Computed values

* ScGaAl2O6 (space group P-3m1): r2SCAN cell length a 3.140 Å, lattice parameter c 11.66 Å, mass per unit volume 4.413 g/cm³, nearest-neighbor distance averaged over all atoms 1.901 Å, shortest O–neighbor distance in the first coordination shell 1.813 Å, longest O bond length in the first coordination shell 2.101 Å
* hexagonal WTe<sub>2</sub> (space group P-6m2), (0001) biaxial strain, ε = -1.5%: r2SCAN+rVV10 cell length a 3.496 Å, lattice parameter c 29.27 Å, mass per unit volume 9.413 g/cm³, nearest-neighbor distance averaged over all atoms 2.718 Å, shortest W–neighbor distance in the first coordination shell 2.717 Å, longest W bond length in the first coordination shell 2.719 Å [experiment: unstrained WTe2 (Pmn21): density 9.43 g/cm³]
* monoclinic TaTe<sub>2</sub> (space group C2/m), external pressure of 3 GPa: r2SCAN+D3(BJ) cell length a 14.36 Å, unit cell dimension b 3.613 Å, lattice parameter c 9.189 Å, mass per unit volume 9.690 g/cm³, nearest-neighbor distance averaged over all atoms 2.721 Å, shortest Ta–neighbor distance in the first coordination shell 2.651 Å [experiment: TaTe2 (C2/m): a = 14.76, b = 3.63, c = 9.32 Å (X-ray diffraction at room temperature, on the paper's own axes); TaTe2 (monoclinic, C2/m) at ambient pressure: density 9.16 g/cm³]
* 1T-TiTe<sub>2</sub> (space group P-3m1): r2SCAN+D3(BJ) cell length a 3.777 Å, lattice parameter c 6.559 Å, mass per unit volume 6.212 g/cm³, nearest-neighbor distance averaged over all atoms 2.761 Å, shortest Ti–neighbor distance in the first coordination shell 2.761 Å, longest Ti bond length in the first coordination shell 2.761 Å [experiment: a = 3.782 Å (CdI2 type, X-ray diffraction), density 6.24 g/cm³]
* CoNi3Cu2 (space group P-3m1): r2SCAN cell length a 4.955 Å, lattice parameter c 6.144 Å, mass per unit volume 9.204 g/cm³, nearest-neighbor distance averaged over all atoms 2.447 Å
* SnGe2SeTe2 (space group Cm), +0.75% uniaxial strain along [010]: r2SCAN cell length a 18.66 Å, unit cell dimension b 4.235 Å, lattice parameter c 4.369 Å, mass per unit volume 5.826 g/cm³, nearest-neighbor distance averaged over all atoms 2.744 Å, shortest Ge–neighbor distance in the first coordination shell 2.619 Å
* orthorhombic Ba<sub>5</sub>Se<sub>2</sub>S<sub>2</sub>Te (space group Immm): HSE06 cell length a 4.673 Å, unit cell dimension b 6.659 Å, lattice parameter c 23.41 Å, mass per unit volume 4.724 g/cm³, nearest-neighbor distance averaged over all atoms 3.251 Å
* Pb4SnSe3Te2 (space group I4mm), -2% biaxial strain in the (001) plane: HSE06 cell length a 4.363 Å, lattice parameter c 31.93 Å, mass per unit volume 7.865 g/cm³, nearest-neighbor distance averaged over all atoms 2.975 Å, shortest Pb–neighbor distance in the first coordination shell 2.932 Å, longest Pb bond length in the first coordination shell 3.689 Å
* cubic AsTe (space group Fm-3m): r2SCAN cell length a 5.903 Å, mass per unit volume 6.538 g/cm³, nearest-neighbor distance averaged over all atoms 2.952 Å, shortest As–neighbor distance in the first coordination shell 2.952 Å, longest As bond length in the first coordination shell 2.952 Å
* triclinic CdAuF<sub>5</sub> (space group P-1), (001) biaxial strain, ε = -0.75%: HSE06 cell length a 4.172 Å, unit cell dimension b 5.248 Å, lattice parameter c 5.933 Å, mass per unit volume 5.516 g/cm³, nearest-neighbor distance averaged over all atoms 1.966 Å, shortest Au–neighbor distance in the first coordination shell 1.915 Å
* monoclinic CaSiP<sub>2</sub>O<sub>8</sub> (space group C2/c): r2SCAN cell length a 15.52 Å, unit cell dimension b 4.962 Å, lattice parameter c 7.695 Å, mass per unit volume 3.241 g/cm³, nearest-neighbor distance averaged over all atoms 1.618 Å, β (conventional cell) 116.8 deg
* tetragonal Ce<sub>2</sub>AsCl<sub>2</sub>I (space group P4mm), uniaxial strain ε = +2% along [001]: PBEsol cell length a 4.321 Å, lattice parameter c 8.050 Å, mass per unit volume 6.109 g/cm³, nearest-neighbor distance averaged over all atoms 2.990 Å, shortest Cl–neighbor distance in the first coordination shell 2.909 Å, longest Cl bond length in the first coordination shell 3.056 Å
* monoclinic C<sub>6</sub>H<sub>21</sub>BN<sub>3</sub>P (space group Cc): rVV10 cell length a 12.85 Å, unit cell dimension b 10.83 Å, lattice parameter c 7.557 Å, mass per unit volume 1.131 g/cm³, nearest-neighbor distance averaged over all atoms 1.166 Å, β (conventional cell) 98.58 deg [experiment: a = 12.996, b = 11.174, c = 7.679 Å (single crystal, 158 K, single-crystal X-ray diffraction, on the paper's own axes)]
* orthorhombic Hf<sub>3</sub>TiTa<sub>4</sub>Si<sub>4</sub> (space group Amm2): r2SCAN cell length a 5.384 Å, unit cell dimension b 5.383 Å, lattice parameter c 14.44 Å, mass per unit volume 11.26 g/cm³, nearest-neighbor distance averaged over all atoms 2.699 Å, shortest Hf–neighbor distance in the first coordination shell 2.698 Å
* rhombohedral Cd<sub>7</sub>ZnSeTe<sub>7</sub> (space group R3m), (0001) biaxial strain, ε = +1%: r2SCAN cell length a 4.605 Å, lattice parameter c 88.86 Å, mass per unit volume 5.571 g/cm³, nearest-neighbor distance averaged over all atoms 2.778 Å, shortest Zn–neighbor distance in the first coordination shell 2.652 Å, longest Zn bond length in the first coordination shell 2.761 Å
* orthorhombic Nb<sub>5</sub>B<sub>6</sub> (space group Cmmm), (100) biaxial strain, ε = -0.8%: r2SCAN cell length a 3.168 Å, unit cell dimension b 22.61 Å, lattice parameter c 3.277 Å, mass per unit volume 7.489 g/cm³, nearest-neighbor distance averaged over all atoms 2.093 Å, shortest B–neighbor distance in the first coordination shell 1.791 Å
* tetragonal Ba<sub>2</sub>SrRuS<sub>6</sub> (space group I4/m), external pressure of 3 GPa: PBEsol cell length a 6.384 Å, lattice parameter c 11.30 Å, mass per unit volume 4.728 g/cm³, nearest-neighbor distance averaged over all atoms 2.504 Å, shortest Sr–neighbor distance in the first coordination shell 2.751 Å, longest Sr bond length in the first coordination shell 3.106 Å
* Ti6Y2N (space group P-3m1): r2SCAN cell length a 6.398 Å, lattice parameter c 4.805 Å, mass per unit volume 4.670 g/cm³, nearest-neighbor distance averaged over all atoms 2.297 Å, shortest Y–neighbor distance in the first coordination shell 3.112 Å, longest Y bond length in the first coordination shell 3.204 Å
* orthorhombic PtPdHgIn (space group Pmmm), external pressure of 4 GPa: r2SCAN cell length a 3.777 Å, unit cell dimension b 4.242 Å, lattice parameter c 4.290 Å, mass per unit volume 14.90 g/cm³, nearest-neighbor distance averaged over all atoms 2.840 Å, shortest Pt–neighbor distance in the first coordination shell 2.840 Å
* monoclinic Ba<sub>3</sub>Cu<sub>4</sub>Sb<sub>4</sub> (space group C2/m), external pressure of 8 GPa: r2SCAN cell length a 26.03 Å, unit cell dimension b 4.458 Å, lattice parameter c 4.579 Å, mass per unit volume 7.313 g/cm³, nearest-neighbor distance averaged over all atoms 2.742 Å, shortest Sb–neighbor distance in the first coordination shell 2.496 Å
* tetragonal Au<sub>3</sub>Cd (space group I4/mmm), uniaxial strain ε = -2% along [110]: r2SCAN cell length a 4.125 Å, lattice parameter c 8.482 Å, mass per unit volume 16.19 g/cm³, nearest-neighbor distance averaged over all atoms 2.885 Å, shortest Cd–neighbor distance in the first coordination shell 2.885 Å, longest Cd bond length in the first coordination shell 2.958 Å
* hexagonal Sb<sub>2</sub>Si<sub>3</sub>S<sub>9</sub> (space group P6<sub>3</sub>/m), (0001) biaxial strain, ε = -1%: r2SCAN+D3(BJ) cell length a 8.325 Å, lattice parameter c 11.79 Å, mass per unit volume 2.892 g/cm³, nearest-neighbor distance averaged over all atoms 2.166 Å, shortest Sb–neighbor distance in the first coordination shell 2.482 Å, longest Sb bond length in the first coordination shell 2.482 Å
* tetragonal MgAg<sub>2</sub>ZrSe<sub>4</sub> (space group I-4), (001) biaxial strain, ε = +1.2%: HSE06 cell length a 6.169 Å, lattice parameter c 11.72 Å, mass per unit volume 4.819 g/cm³, nearest-neighbor distance averaged over all atoms 2.585 Å, shortest Zr–neighbor distance in the first coordination shell 2.542 Å, longest Zr bond length in the first coordination shell 2.542 Å
* monoclinic Ba<sub>4</sub>Zn<sub>2</sub>PNAs<sub>2</sub> (space group Pm), (001) biaxial strain, ε = -0.5%: r2SCAN cell length a 7.309 Å, unit cell dimension b 4.272 Å, lattice parameter c 9.602 Å, mass per unit volume 5.059 g/cm³, nearest-neighbor distance averaged over all atoms 2.498 Å, shortest N–neighbor distance in the first coordination shell 1.918 Å
* tetragonal Ta<sub>2</sub>Pt<sub>9</sub>Ni (space group P4/mmm): PBEsol cell length a 3.924 Å, lattice parameter c 11.65 Å, mass per unit volume 20.14 g/cm³, nearest-neighbor distance averaged over all atoms 2.722 Å
* MgB4 (space group Pnma): HSE06 cell length a 5.450 Å, unit cell dimension b 4.373 Å, lattice parameter c 7.406 Å, mass per unit volume 2.542 g/cm³, nearest-neighbor distance averaged over all atoms 1.832 Å, shortest B–neighbor distance in the first coordination shell 1.680 Å [experiment: a = 5.464, b = 4.428, c = 7.472 Å (diffraction, on the paper's own axes), density 2.495 g/cm³ (pycnometry)]
* hexagonal TiZnAl (space group P6<sub>3</sub>/mmc), uniaxial strain ε = +1% along [1-100]: r2SCAN cell length a 4.281 Å, lattice parameter c 5.852 Å, mass per unit volume 5.045 g/cm³, nearest-neighbor distance averaged over all atoms 2.592 Å, shortest Zn–neighbor distance in the first coordination shell 2.460 Å, longest Zn bond length in the first coordination shell 2.472 Å
* monoclinic Pt<sub>4</sub>SiGe<sub>3</sub> (space group Pm), (100) biaxial strain, ε = +1%: r2SCAN cell length a 5.694 Å, unit cell dimension b 3.708 Å, lattice parameter c 6.162 Å, mass per unit volume 13.10 g/cm³, nearest-neighbor distance averaged over all atoms 2.462 Å, shortest Pt–neighbor distance in the first coordination shell 2.391 Å
* trigonal ScAl<sub>6</sub>BN<sub>8</sub> (space group P3m1): r2SCAN cell length a 3.095 Å, lattice parameter c 19.98 Å, mass per unit volume 3.305 g/cm³, nearest-neighbor distance averaged over all atoms 1.841 Å
* hexagonal Sc<sub>6</sub>RuSe<sub>2</sub> (space group P-62m), external pressure of 3 GPa: r2SCAN cell length a 7.372 Å, lattice parameter c 3.717 Å, mass per unit volume 5.019 g/cm³, nearest-neighbor distance averaged over all atoms 2.761 Å, shortest Ru–neighbor distance in the first coordination shell 2.612 Å, longest Ru bond length in the first coordination shell 2.612 Å
* Te2BiAsCl2 (space group Cm): r2SCAN+D3(BJ) cell length a 26.27 Å, unit cell dimension b 4.059 Å, lattice parameter c 7.063 Å, mass per unit volume 5.579 g/cm³, nearest-neighbor distance averaged over all atoms 2.734 Å, β (conventional cell) 105.4 deg
* Cd5SSeTe3 (space group R3m): r2SCAN cell length a 4.483 Å, lattice parameter c 54.96 Å, mass per unit volume 5.499 g/cm³, nearest-neighbor distance averaged over all atoms 2.696 Å